SnZr2MoS8 (P3m1) by LDA => computed bandgap energy 0.00 eV
Pb₆S₃SeTe₂ (C2/m), under uniaxial strain of -0.8% in the [100] direction by PBE => ΔE vs. the undeformed cell 0.279 meV per atom, tension-positive uniaxial stress -0.366 GPa
Co₇Fe (Cmm2), under uniaxial strain of -1% in the [010] direction by PBE => volume 10.9 Å³ per atom
Pd₂CoRuSi₈ (P4mm), (001) plane strained biaxially by +3% by PET-OMat-S (machine-learned potential) => volume 15.2 Å³ per atom
ordered W₀.₇₅Mo₀.₂₅Se₂ (Pmm2), +3% axial strain along [010] at fixed cross-section by GFN1-xTB (tight binding) (remark: doubtful) => directional harmonic mean hole mass ⟨1/mh*⟩⁻¹ 1.194 m_0
MoSi2-type CuHf₂, (001) plane strained biaxially by +0.8% by r2SCAN => εzz (z normal to the (001) plane) -0.860 %
Al₂GaBAs₄ (Cm), under uniaxial strain of +0.8% in the [100] direction by r2SCAN => directional harmonic mean hole mass ⟨1/mh*⟩⁻¹ 0.231 m_0, ΔE vs. the undeformed cell 0.553 meV per atom, tension-positive uniaxial stress 1.078 GPa
Pb7Bi4Se13 (C2/m) by LDA => computed Eg (direct) 0.342 eV [experiment: band gap = 0.29 eV (monoclinic)]
ZnMgSn₆O₈, 2D form, +2% equibiaxial in-plane strain by PBEsol => ΔE vs. the undeformed cell 6.505 meV per atom, average in-plane stress (tensile positive) 1.503 N/m
FeBN2 (P-6m2) by LDA => volume 10.0 Å³ per atom
MnSbS3 (R-3) by optB88-vdW+U => magnetic moment per atom 0.00 μ_B/atom
ordered Si₀.₁₂₅Ge₀.₈₇₅ (P3m1) by revTPSS (remark: doubtful: it includes the strain energy of another functional's geometry) => ΔEf 0.02 eV/atom
Pt₂TiZrSi₄ (Pm) by PW91 => computed bandgap energy 0.00 eV
CuRu (R3̄m) by MACE-MPA-0 (machine-learned potential) => ΔEf 0.30 eV/atom
GeP, 2D form by HSE06@PBE => ionization potential 5.96 eV
HfTiGe2 (Cmmm) by PBE => ΔEf -0.45 eV/atom
ε-Hf₃N₂, under uniaxial strain of +2% in the [0001] direction by r2SCAN => volume 13.9 Å³ per atom
TiZrMgO₅ (Amm2), +1.5% [100]/[010] shear strain by PBEsol => directional harmonic mean hole mass ⟨1/mh*⟩⁻¹ 3.137 m_0, ΔE vs. the undeformed cell 0.667 meV per atom, σ_shear 1.151 GPa
hexagonal CdSe by PBE+D3(BJ) => GH 13.44 GPa, VRH-averaged elastic modulus E 37.02 GPa, elastic stiffness constant C11 68.92 GPa, elastic stiffness constant C12 43.89 GPa, elastic stiffness constant C13 36.83 GPa [experiment: shear modulus = 15.3 GPa, Young's modulus = 50 GPa, C11 = 74.1 GPa (hexagonal, single crystal, constant electric field), C12 = 45.2 GPa, C13 = 39.3 GPa (at room temperature, on a single crystal)]
WHfO₅ (Pm) by PBE => volume 14.0 Å³ per atom
SnSi5Ge5C (Pm), -2% uniaxial strain along [100] by PBEsol => d_max from Sn to its first coordination shell 2.213 Å, mean strain normal to the load axis 0.481 %
Bi₂Cs₃ (C2/c), under uniaxial strain of -0.5% in the [100] direction by PBEsol => d_max from Bi to its first coordination shell 2.939 Å, mean strain normal to the load axis 0.163 %
Pb3Hg3S2Se4 (P4mm) by WC => volume 25.1 Å³ per atom
HgPb₂S₃ (P3m1) by PBEsol => volume 30.7 Å³ per atom